{"compound": "Al3 La1 S6", "space_group": "R3", "method": "r2SCAN meta-GGA", "volume [Å³/atom]": 19.4}
{"compound": "Mg1 S1 Se2 Zn2", "space_group": "P3m1", "system": "(11-20) slab, 8.0 Å slab", "method": "HSEsol", "electron affinity [eV]": 3.37}
{"compound": "zircon-type samarium chromate(V)", "method": "PBEsol+SOC", "largest spin moment on one atom [μB]": 5.158, "largest orbital moment on one atom, in size [μB]": 2.144}
{"compound": "dicalcium silicate", "space_group": "C2/c", "system": "(001) slab, 5.9 Å slab", "method": "r2SCAN+rVV10", "electron affinity [eV]": 2.27}
{"compound": "P2 Sr1 Zn2", "space_group": "I4/mmm", "system": "(101) slab, 11.2 Å slab", "method": "r2SCAN+D4", "surface energy [J/m2]": 0.80}
{"compound": "Ga2 Mg2 S5", "space_group": "P-3m1", "system": "neutral H interstitial defect (H_i), relative to the pure elements, supercell of 36 atoms", "method": "DFT-LDA", "remark": "doubtful: it includes the strain energy of another functional's geometry", "defect formation energy [eV]": 1.30}
{"compound": "Al1 Co2 Ge1", "space_group": "P4/mmm", "system": "neutral Al on the Co site (Al_Co), periodic cell with 32 atoms", "method": "r2SCAN+rVV10", "density of states within about 0.4 eV of the Fermi level [states/eV per atom]": 0.514}
{"compound": "Al1 Cu2 Ni1", "space_group": "Cm", "system": "neutral vacant Al site (Va_Al), relative to the pure elements, supercell of 36 atoms", "method": "DFT-LDA", "remark": "doubtful: it includes the strain energy of another functional's geometry", "defect formation energy [eV]": 1.42}
{"compound": "As2 Pd1 Zr1", "system": "(100) film, with a thickness of about 8 Å, orientation given in the ordered crystal's own axes", "method": "WC", "density of states within about 0.2 eV of the Fermi level [states/eV per atom]": 0.673}
{"compound": "Ba4 Ge1 P1", "space_group": "P4/mmm", "system": "neutral vacant P site (Va_P), relative to the pure elements, supercell of 24 atoms", "method": "HSE06 hybrid DFT", "remark": "doubtful: it includes the strain energy of another functional's geometry", "defect formation energy [eV]": 3.40}
{"compound": "Fe1 O6 Sb2", "space_group": "P42/mnm", "system": "neutral vacant O site (Va_O) (site 1 of 2), periodic cell with 36 atoms", "method": "r2SCAN+rVV10", "density of states within about 0.4 eV of the Fermi level [states/eV per atom]": 0.180, "spin polarisation near the Fermi level [%]": -68.09, "net spin moment of the cell [μB]": 17.21, "largest spin moment on one atom [μB]": 3.787}
{"compound": "Al1 Ga4 In1 Sb6", "space_group": "Cm", "system": "(010) slab, 6.5 Å slab", "method": "HSE06 hybrid DFT", "electron affinity [eV]": 4.22}
{"compound": "Bi1 Cl6 Cs1 Mn1", "space_group": "P312", "system": "(11-20) slab, 10.2 Å slab", "method": "r2SCAN meta-GGA", "electron affinity [eV]": 3.48}
{"compound": "Cs3K2AgSb2", "space_group": "R-3m", "method": "r2SCAN meta-GGA", "lattice constant a [Å]": 6.268, "lattice constant c [Å]": 29.52, "density [g/cm³]": 4.108, "mean distance to the nearest neighbour [Å]": 3.337, "shortest distance between two atoms [Å]": 2.695}
{"compound": "As6 Mg4 Nb1 Sb1", "space_group": "Cm", "method": "r2SCAN meta-GGA", "volume [Å³/atom]": 27.0}
{"compound": "Mo2 Pt1 Ti1", "space_group": "P42/mmc", "system": "neutral vacant Mo site (Va_Mo), periodic cell with 32 atoms", "method": "r2SCAN meta-GGA", "mean outward shift of the defect site's first shell of neighbours [Å]": -0.043, "largest shift of a host atom [Å]": 0.143}
{"compound": "La10Sn3Sb3", "space_group": "P-62m", "system": "neutral Sn vacancy, 32-atom cell, from the pure elements", "method": "r2SCAN-L", "remark": "doubtful: it includes the strain energy of another functional's geometry", "defect formation energy [eV]": 3.25}
{"compound": "Pt1 Rh2 Zr5", "space_group": "Fmmm", "system": "substitutional Ag impurity at the Rh site (Ag_Rh), substituted fraction x = 1/8", "method": "SOGGA11", "remark": "doubtful: it includes the strain energy of another functional's geometry", "substitution energy [eV]": 1.95}
{"compound": "In1 Sb3 Se4 Te2", "system": "sheet", "method": "HSE06 hybrid DFT", "calculated band gap [eV]": 1.06}
{"compound": "Ni5 Pt3", "space_group": "R3m", "system": "substitutional Ag impurity at the Ni site (Ag_Ni) (site 3 of 5), 20% Ag substitution", "method": "DFT (PBEsol)", "lattice constant a [Å]": 2.680, "lattice constant c [Å]": 50.85, "mean distance from the doped site to its 12 nearest neighbours [Å]": 2.682, "change in volume per atom [%]": 5.406}
{"compound": "Mg2NiTe3", "space_group": "P6322", "method": "DFT (PBEsol)", "remark": "not the ground state; doubtful: the cell and its end members may not have kept one structure", "energy of mixing from MgTe and NiTe in the P63/mmc structure [meV/atom]": 200.8}
{"compound": "In1 Sn1 Sr2", "space_group": "Fm-3m", "system": "neutral In on the Sn site (In_Sn), periodic cell with 32 atoms", "method": "r2SCAN meta-GGA", "mean outward shift of the defect site's first shell of neighbours [Å]": 0.027, "largest shift of a host atom [Å]": 0.062}
{"compound": "Pb3SnTe4", "space_group": "R-3m", "system": "I substituting for Te (next to 3 Pb and 3 Sn), 1 in 16", "method": "DFT-LDA", "calculated widest gap near the Fermi level [eV]": 0.414, "calculated gap between filled and empty levels [eV]": 0.000}
{"compound": "Ba1 Mg3", "space_group": "Fm-3m", "system": "(110) slab, 22.0 Å slab", "method": "r2SCAN+SOC", "density of states within about 0.2 eV of the Fermi level [states/eV per atom]": 0.673}
{"compound": "Co1 Fe9 Mn1 Pt1", "space_group": "P4mm", "system": "substitutional Cu impurity at the Fe site (Cu_Fe) (site 2 of 6), substituted fraction x = 1/18", "method": "r2SCAN meta-GGA", "substitution energy [eV]": 0.59}
{"compound": "CsCl-type IrAl", "system": "substitutional Mo impurity at the Al site (Mo_Al), substituted fraction x = 1/16", "method": "SevenNet-0 (machine-learned potential)", "substitution energy [eV]": 1.46}
{"compound": "LaNi9In2", "space_group": "P4/mbm", "system": "(100) surface, 8.2 Å film", "method": "AM05", "density of states within about 0.2 eV of the Fermi level [states/eV per atom]": 1.406, "spin polarisation near the Fermi level [%]": -34.51, "largest spin moment on one atom [μB]": 0.261}
{"compound": "Ge1 Se5 Sn4", "space_group": "I4", "system": "(100) slab, 13.9 Å slab", "method": "HISS", "remark": "doubtful: it includes the strain energy of another functional's geometry", "surface energy [J/m2]": 0.16}
{"compound": "LiCuIn2Se4", "space_group": "I-42m", "method": "HSE06 hybrid DFT", "calculated widest gap near the Fermi level [eV]": 1.334, "calculated gap between filled and empty levels [eV]": 1.334, "expt.": "LiCuIn2Se4 (alloy, I-42d): band gap 1.5 eV"}
{"compound": "Al1 F6 Mn1 Tl1", "space_group": "P312", "system": "substitutional O impurity at the F site (O_F), substituted fraction x = 1/18", "method": "r2SCAN meta-GGA", "substitution energy [eV]": 2.05}
{"compound": "Cl1 H1 O1 Sr1", "space_group": "P63mc", "system": "(11-20) slab, 8.2 Å slab", "method": "DFT (PBEsol)", "ionization energy [eV]": 5.91}
{"compound": "N2 V1 Zr2", "space_group": "C2/m", "system": "(110) slab, 4.1 Å slab", "method": "HSE06 hybrid DFT", "remark": "doubtful: it includes the strain energy of another functional's geometry", "surface energy [J/m2]": 2.49}